DFT results

Crystal  Space group  System  Functional  Remark  Result  experimental value
FeOSe  P2_1/c  -  HSE06 hybrid DFT  -  lattice constant a 5.333 Å; b lattice parameter 5.237 Å; length of lattice vector c 5.349 Å; density ρ 6.897 g cm⁻³; mean nearest-neighbour (NN) spacing 1.908 Å; ∠(a, c) of the conventional cell 103.5 degrees  -
3R-MoS2  R3m  strained +3% in shear between [1-100] and [0001]  HSE06+D3  -  calculated direct band gap 2.294 eV; directionally averaged hole effective mass (harmonic mean) 0.711 m0; strain energy 0.749 meV/atom; shear stress τ 0.459 GPa  unstrained MoS2 (2H, P63/mmc): hole mass 0.8 m_e (in the basal plane, 20 K, ARPES)
N3Nb2V  R32  under uniaxial strain of +1.6% in the [1-100] direction  PET-MAD-S 1.6 (machine-learned potential)  -  average volume per atom 10 Å3/atom  -
CN2V2W  I4/mmm  -  HSE06 hybrid DFT  -  electronic density of states near the Fermi level (within about 0.4 eV) 0.603 states/eV per atom  -
Hf2PdSi2  C2/m  -  MACE-MPA-0 (machine-learned potential)  -  arithmetic mean of the Voigt and Reuss shear moduli 77.29 GPa; E_Hill 200.0 GPa; Poisson's ratio (Hill) 0.294; aggregate compressional wave velocity VP 5.057 km s⁻¹; isotropic aggregate VS 2.732 km s⁻¹; θD^el 355.4 K  -
In4N3P  Cc  -  DFT (PBEsol)  -  ΔE relative to the Pm configuration 3.195 meV/atom  -
O6PbSn2Zr  P4mm  P = 5 GPa  HSE06 hybrid DFT  -  calculated band-gap energy 2.7 eV  -
CuScTe2  P-4m2  -  rev-vdW-DF2  -  density ρ 5.186 g cm⁻³; mean nearest-neighbour (NN) spacing 2.750 Å; lattice constant a 4.338 Å; length of lattice vector c 6.189 Å; mean distance between the scandium site and the 8 closest atoms 2.909 Å  -
LaOS  Cmce  ε_biax = -3.6% in the (010) plane, all other strains zero  PBE0@PBE  -  calculated band-gap energy 3.4 eV  unstrained LaOS (Cmce): band gap 2.56 eV (powder, diffuse reflectance)
H4PdSr2  I4/mmm  -  rSCAN  doubtful: it includes the strain energy of another functional's geometry  enthalpy of formation -0.6 eV/atom  -
MnWN2  P63/mmc  -  HSE06 hybrid DFT  doubtful  degree of spin polarisation around EF 8.87 %  -
L21 Co2GeMn  -  ε_biax = +2% in the (111) plane, all other strains zero  SevenNet-0 (machine-learned potential)  -  strain energy 10.05 meV/atom; ⟨σ∥⟩ (tension positive) 6.416 GPa  -
elpasolite Cs2F6NaYb  -  -  DFT (PBEsol)  4f levels left out  calculated direct band gap 7.100 eV  -
As2CuK4Rb  R-3m  -  LAK  -  electron effective mass 0.24 m0  -
C3Ti2V2  R3m  ε_biax = +2% in the (0001) plane, all other strains zero  DFT (PBEsol)  -  electronic density of states near the Fermi level (within about 0.2 eV) 0.527 states/eV per atom; strain energy 12.79 meV/atom; ⟨σ∥⟩ (tension positive) 9.841 GPa  -
Hf4N4Ru  I4/m  -  BEEF-vdW  -  enthalpy of formation -1.3 eV/atom  -
InAl3Se4  P63mc  -  B1WC  -  calculated direct band gap 2.353 eV; median of the optical transition energies 5.782 eV  -
LiNbRuSi  F-43m  -  r2SCAN0  -  calculated direct band gap 2.833 eV  -
Zr4V4SiGe3  Pm  -  HSE06 hybrid DFT  -  electronic density of states near the Fermi level (within about 0.4 eV) 0.435 states/eV per atom  -
Al6CaSc  P4/mmm  biaxial ε∥ = -1.5%, (001) plane  DFT (PBEsol)  -  calculated band-gap energy 0.0 eV  -
CuHfN2  I41/amd  -  r2SCAN meta-GGA  -  enthalpy of formation -0.9 eV/atom  -
VCoGe  P4/nmm  -  HSE06 hybrid DFT  -  calculated band-gap energy 0.0 eV  -
FePt6Zn  P4/mmm  -  rMS-RPBEl  doubtful: it includes the strain energy of another functional's geometry  enthalpy of formation -0.3 eV/atom  -
InTa7  Cmmm  P = 3 GPa  HSE06 hybrid DFT  -  calculated band-gap energy 0.0 eV  -